First-principles data

When monoclinic ordered W$_{0.5}$Mo$_{0.5}$SSe in Cm (+1.5% biaxial strain in the (100) plane, other dimensions held) is calculated with r²SCAN+rVV10 (remark: doubtful), the electron band mass is 0.60 m_e.
When NaBr2F in P4/mmm (at 1.5 GPa) is calculated with LDA, the unit cell dimension a is 3.414 Å, the lattice constant c is 7.141 Å, the volumetric mass density is 4.026 g/cm³, the mean nearest-neighbour distance is 2.369 Å, the shortest Br–neighbor distance in the first coordination shell is 2.328 Å and the longest center-to-vertex distance in the Br coordination polyhedron is 2.407 Å.
When trigonal ZrPt$_3$SSe$_7$ in P3m1 is calculated with PBE+D3(BJ), the volumetric mass density is 8.367 g/cm³, the mean nearest-neighbour distance is 2.541 Å, the unit cell dimension a is 3.737 Å, the lattice constant c is 20.70 Å and the mean distance d$_{avg}$ of the 6 nearest atoms from the Zr site is 2.639 Å.
We ran PBEsol on WCu in P4/nmm (-0.8% biaxial strain in the (100) plane) and found that its volume per atom is 13.8 Å3/atom.
We ran GFN1-xTB (tight binding) on tetragonal ordered In$_{0.25}$Ga$_{0.75}$N in P$\bar{4}$m2 (+2.4% biaxial strain in the (001) plane, other dimensions held) and found that its strain energy per atom is 9.868 meV/atom and its average in-plane stress (tensile positive) is 4.485 GPa.
We ran HSE06@PBE on trigonal ordered Mg$_{0.5}$Zn$_{0.5}$O in P3m1 (-1% biaxial strain in the (0001) plane) and found that its calculated E$_g$ (direct) is 3.299 eV. In experiments on Mg0.5Zn0.5O (alloy, P63mc), the band gap is 4.5 eV (film).
When W2MoN3 in P-6m2 is calculated with LDA, the volume per atom is 9.9 Å3/atom.
When orthorhombic Au$_2$Cu$_2$In$_3$Sn in Pmm2 (-1% biaxial strain in the (010) plane) is calculated with PBE, the average in-plane stress (tensile positive) is -0.093 GPa.
When tetragonal TlGaTe$_2$ in I4/mcm (-4.5% uniaxial strain along [001], other dimensions held) is calculated with PBEsol, the softest optical mode frequency at q = 0 (negative if unstable) is 27.99 cm⁻¹.
When rhombohedral InF$_3$ in R$\bar{3}$c is calculated with PET-OMat-S (machine-learned potential), the volume per atom is 16.2 Å3/atom. In experiments on it, the volume is 15.19 Å³/atom (diffraction).
We ran PBE on tetragonal LuHf$_2$TaO$_8$ in I$\bar{4}$ and found that its electron band mass is 1.87 m_e.
When tetragonal ordered Cu$_2$Sb$_{0.5}$As$_{0.5}$ in P4mm is calculated with PET-OMAD-S (machine-learned potential), the bulk elastic modulus is 108 GPa.
When tetragonal Sr$_2$TiSnO$_6$ in P4/mmm is calculated with PBE, the volume per atom is 13.0 Å3/atom.
We ran PET-OMat-S (machine-learned potential) on WNiP2 in P-3m1 and found that its formation enthalpy is -0.39 eV per atom.
We ran PBEsol on ScTaO4 in Cmc21 (at 5 GPa) and found that its unit cell dimension a is 3.712 Å, its b is 15.21 Å, its lattice constant c is 5.132 Å, its volumetric mass density is 6.647 g/cm³, its mean nearest-neighbour distance is 1.941 Å and its shortest O–neighbor distance in the first coordination shell is 1.841 Å.
When rhombohedral AgScF$_4$ in R$\bar{3}$m is calculated with PBE, the formation enthalpy is -2.88 eV per atom.
We ran LDA on monoclinic RhCu$_3$Al$_8$ in C2 (+1.2% biaxial strain in the (001) plane) and found that its volume per atom is 14.5 Å3/atom.
When a sheet of Bi2Te3 is calculated with PBE, the ionization potential is 5.45 eV.
When hexagonal Si$_4$C$_3$Ge in P6$_3$mc (-4.5% uniaxial strain along [0001], other dimensions held) is calculated with PBEsol, the calculated band gap is 0.00 eV.
When trigonal Ga$_3$P$_2$As in P3m1 is calculated with PBE, the elastic tensor component C$_{33}$ is 151.2 GPa, the elastic tensor component C$_{44}$ is 42.18 GPa, the isotropic Poisson ratio (VRH) is 0.225, the estimated Vickers hardness (empirical correlation) is 7.159 GPa, the isotropic aggregate V$_P$ is 5.513 km s⁻¹ and the speed of sound (shear waves, polycrystal) is 3.283 km s⁻¹.
We ran optB86b-vdW on TiSTe in P-6m2 and found that its mean density of states in a window of roughly ±0.2 eV centred on E$_F$ is 0.740 states/eV per atom, its spin polarization near the Fermi level is 25.74 % and its maximum local spin moment is 0.171 μB.
When tetragonal Pb$_2$SnTiO$_6$ in P4mm is calculated with SevenNet-l3i5+D3(BJ) (machine-learned potential), the bulk elastic modulus is 115 GPa.
When orthorhombic Li$_6$CoMnN$_4$ in I222 is calculated with WC (remark: doubtful), the elastic-constant Debye temperature T$_D$ is 747.2 K.
When rhombohedral MnPtO$_3$ in R3c is calculated with PBE, the maximum local spin moment is 4.251 μB.
When ScBiO3 in Cm is calculated with PBEsol, the formation enthalpy is -2.36 eV per atom.
When orthorhombic NbMoV$_2$O$_8$ in Pmmm (+1.6% biaxial strain in the (001) plane) is calculated with PBE, the calculated band gap is 0.00 eV.
We ran LDA on AlBAs2 in R3m (-1.5% uniaxial strain along [0001]) and found that its volume per atom is 17.7 Å3/atom.
When orthorhombic ordered Zr$_{0.25}$Hf$_{0.75}$O$_2$ in Pmmm is calculated with PET-OMat-S+D3(BJ) (machine-learned potential), the volume per atom is 12.6 Å3/atom.
When orthorhombic GaAl$_6$NAs$_6$ in Imm2 is calculated with PET-OMAD-S+D3(BJ) (machine-learned potential), the volume per atom is 19.9 Å3/atom.
We ran PBEsol on orthorhombic ordered Sn$_{0.4}$Si$_{0.6}$ in Imm2 (-0.5% biaxial strain in the (100) plane) and found that its mean density of states in a window of roughly ±0.2 eV centred on E$_F$ is 0.051 states/eV per atom, its strain energy per atom is 0.550 meV/atom and its average in-plane stress (tensile positive) is -0.715 GPa.
We ran MACE-MPA-0 (machine-learned potential) on cubic BaTiO3 in Pm-3m (started as Pmmm) and found that its volume per atom is 13.1 Å3/atom. In the lab, it shows a volume of 13.61 Å³/atom (diffraction).
When monoclinic CuMn$_2$BiSe$_4$ in Cm is calculated with LDA, the electron band mass is 0.89 m_e.